| Compound | Symmetry | Case | Functional | Remark | Result | experiment |
|---|---|---|---|---|---|---|
| AuLaSe2 | Pnnm | - | PET-OMat-S (machine-learned potential) | - | formation energy -1.29 eV per atom | - |
| BeMgO4Zn2 | I-42m | - | GW (G0W0@r2SCAN) | - | calculated smallest direct gap 4.470 eV | - |
| CsHS | P21/m | +1% biaxial strain in the (010) plane, other dimensions held | PBEsol+D3(BJ)+SOC | - | calculated band gap 2.96 eV | - |
| Be7MgS5Se3 | P3m1 | - | PET-OMat-S+D3(BJ) (machine-learned potential) | - | formation energy -1.01 eV per atom | - |
| SnTe | Pnma | -1% biaxial strain in the (100) plane | r2SCAN+rVV10 | - | volume 31.7 Å³ per atom | unstrained SnTe (Fm-3m): volume = 31.55 Å³/atom (diffraction) |
| Mn5S2Te3 | R3m | - | PET-OMat-S (machine-learned potential) | not the ground state | bulk modulus 28 GPa | - |
| Au2ZnGeS4 | I-4 | - | OFR2 | - | volume 20.8 Å³ per atom | - |
| NbV | Fd-3m | on the lattice of TaNb | r2SCAN meta-GGA | doubtful; without LO-TO splitting | highest zone-center phonon 199 cm⁻¹ | - |
| Al3GaN3Sb | Amm2 | - | DFT (PBEsol) | - | density of states within about 0.2 eV of the Fermi level 0.148 states/eV per atom | - |
| NbRbSe4Tl2 | I-42m | - | DFT (PBEsol) | - | static dielectric constant 15.4 | - |
| InTa | P213 | - | DFT (PBEsol) | - | volume 19.6 Å³ per atom | - |
| CoNbTi4 | P4/mmm | - | DFT (PBEsol) | - | density of states within about 0.4 eV of the Fermi level 1.198 states/eV per atom; spin polarisation near the Fermi level -0.27 %; largest spin moment on one atom 0.322 μB | - |